First-principles data

Pd4Au (Fmmm) was studied in r2SCAN, where its lattice parameter a equals 3.944 Å, its cell length b equals 3.941 Å, its length of lattice vector c equals 19.86 Å, its volumetric mass density equals 13.40 g/cm3, its nearest-neighbor distance averaged over all atoms equals 2.767 Å and its average distance d_avg from Au to the 12 nearest atoms equals 2.830 Å.

Within r2SCAN, ordered Mg0.4Cd0.4Hg0.2Te (Imm2) (biaxial ε∥ = +0.8%, (100) plane) is found to have a lattice parameter a of 4.596 Å, a cell length b of 23.28 Å, a length of lattice vector c of 6.543 Å, a volumetric mass density of 5.275 g/cm3, a nearest-neighbor distance averaged over all atoms of 2.818 Å and a smallest first-neighbour distance of mercury of 2.856 Å.

Within r2SCAN, Ba1 O6 Ta2 (C2/m) is found to have a lattice parameter a of 9.927 Å, a cell length b of 3.901 Å, a length of lattice vector c of 7.873 Å, a volumetric mass density of 7.008 g/cm3, a nearest-neighbor distance averaged over all atoms of 1.968 Å and a lattice angle β of the conventional cell of 112.3 °. As measured, Ba1 O6 Ta2 (hexagonal, P6/mmm) has a density of 7.65 g/cm³ (experimental density).

ordered Cs0.5Rb0.5MgSb (P4mm) was studied in r2SCAN, where its lattice parameter a equals 4.916 Å, its length of lattice vector c equals 8.846 Å, its volumetric mass density equals 3.966 g/cm3, its nearest-neighbor distance averaged over all atoms equals 3.218 Å and its average distance d_avg from Cs to the 18 nearest atoms equals 4.298 Å.

Within r2SCAN, Cu4 Nb1 Ru1 (F-43m) is found to have a lattice parameter a of 6.714 Å, a volumetric mass density of 9.834 g/cm3 and a nearest-neighbor distance averaged over all atoms of 2.506 Å.

Within HSE06, Br2 Cl1 Cs3 (P-3m1) is found to have a lattice parameter a of 5.121 Å, a length of lattice vector c of 12.57 Å, a volumetric mass density of 3.456 g/cm3 and a nearest-neighbor distance averaged over all atoms of 3.606 Å.

Within r2SCAN, HfPd2Cu (I4/mmm) is found to have a lattice parameter a of 3.959 Å, a length of lattice vector c of 7.784 Å, a volumetric mass density of 12.38 g/cm3 and a nearest-neighbor distance averaged over all atoms of 2.776 Å.

Within r2SCAN, Mg1 O5 Ti1 Zr1 (Cmc21) (at 4 GPa) is found to have a lattice parameter a of 3.847 Å, a cell length b of 9.991 Å, a length of lattice vector c of 10.09 Å, a volumetric mass density of 4.170 g/cm3, a nearest-neighbor distance averaged over all atoms of 1.934 Å and a smallest first-neighbour distance of titanium of 1.801 Å.

Within HSE06, Al1 Pt1 V1 (F-43m) is found to have a lattice parameter a of 5.833 Å, a volumetric mass density of 9.137 g/cm3, a nearest-neighbor distance averaged over all atoms of 2.526 Å and an average distance d_avg from V to the 4 nearest atoms of 2.526 Å.

Within r2SCAN, Ge2 Ir1 Mn1 Y1 (F222) is found to have a lattice parameter a of 5.730 Å, a cell length b of 5.728 Å, a length of lattice vector c of 10.68 Å, a volumetric mass density of 9.124 g/cm3, a nearest-neighbor distance averaged over all atoms of 2.603 Å and an average distance d_avg from Ir to the 4 nearest atoms of 2.482 Å.

ordered Sc0.75In0.25N (I4/mmm) (at 1.5 GPa) was studied in r2SCAN, where its lattice parameter a equals 4.536 Å, its length of lattice vector c equals 9.101 Å, its volumetric mass density equals 5.421 g/cm3, its nearest-neighbor distance averaged over all atoms equals 2.242 Å, its smallest first-neighbour distance of nitrogen equals 2.198 Å and its largest N–ligand distance in the first coordination shell equals 2.352 Å.

Au5 Ti1 (Cmmm) (at 10 GPa) was studied in r2SCAN, where its lattice parameter a equals 4.116 Å, its cell length b equals 12.20 Å, its length of lattice vector c equals 3.906 Å, its volumetric mass density equals 17.48 g/cm3, its nearest-neighbor distance averaged over all atoms equals 2.784 Å and its smallest first-neighbour distance of titanium equals 2.781 Å.

ordered Mg0.5Zn0.5S0.5Se0.5 (P-4m2) was studied in r2SCAN, where its lattice parameter a equals 4.001 Å, its length of lattice vector c equals 11.36 Å, its volumetric mass density equals 3.665 g/cm3 and its nearest-neighbor distance averaged over all atoms equals 2.424 Å.

Within PBEsol, L12 Co3Pt is found to have a lattice parameter a of 3.607 Å, a volumetric mass density of 13.16 g/cm3, a nearest-neighbor distance averaged over all atoms of 2.550 Å and an average distance d_avg from Co to the 12 nearest atoms of 2.550 Å. As measured, Co3Pt (Pm-3m) has a = 3.664 Å.

AlB2-type TiB2 was studied in r2SCAN, where its lattice parameter a equals 3.024 Å, its length of lattice vector c equals 3.223 Å, its volumetric mass density equals 4.519 g/cm3, its nearest-neighbor distance averaged over all atoms equals 1.956 Å and its average distance d_avg from Ti to the 12 nearest atoms equals 2.376 Å. Experiment gives it a = 3.028 Å (hexagonal) and a density of 4.5 g/cm³ (pore-free).

O5 Sc2 Sr2 (C2/m) was studied in r2SCAN, where its lattice parameter a equals 11.48 Å, its cell length b equals 4.149 Å, its length of lattice vector c equals 6.102 Å, its volumetric mass density equals 4.320 g/cm3, its nearest-neighbor distance averaged over all atoms equals 2.113 Å and its lattice angle β of the conventional cell equals 114.1 °.